Calculated properties

Formula, Symmetry, Case, Theory, Remark, Result, experimental value
monoclinic C7H8N4S, "P21, #4", -, r2SCAN+D3(BJ), -, directional harmonic mean hole mass ⟨1/mh*⟩⁻¹ 3.598 mₑ; Hill shear modulus 5.61 GPa; VRH Young's modulus 14.52 GPa; isotropic Poisson ratio (VRH) 0.295, -
Y4Rh3Pt, P4/mmm, -, LDA, -, DOS near EF (about ±0.2 eV) 0.505 states/eV per atom, -
cubic CrRu, "Pm-3m, #221", -, r2SCAN+SOC, -, DOS near EF (about ±0.2 eV) 1.338 states/eV per atom; maximum atom-resolved spin moment 2.606 μB; largest magnitude of the atomic orbital moment μL 0.058 μB, -
tetragonal NaLiBeGeSe4, "I-4, #82", -, HSE06, -, calculated band-gap energy 3.10 eV, -
TiIr, P4/mmm, -2.4% uniaxial strain along [001], PBEsol, -, atomic volume 14.5 Å³/atom, unstrained TiIr (P4/mmm): volume 14.74 Å³/atom (diffraction)
monoclinic NiTlSe, "C2/m, #12", -, HSE06, doubtful: it includes the strain energy of another functional's geometry, ΔHf -0.31 eV atom⁻¹, -
orthorhombic MgZr4N5, "Immm, #71", -, HSE06, -, atomic volume 11.6 Å³/atom, -
tetragonal MnAgIn2Te4, "I-42m, #121", (001) in-plane biaxial strain of -1.5%, PBEsol+DMFT, -, maximum dynamically screened moment of a d shell in the paramagnetic state 3.906 μB; maximum instantaneous local moment of a d shell 3.970 μB, -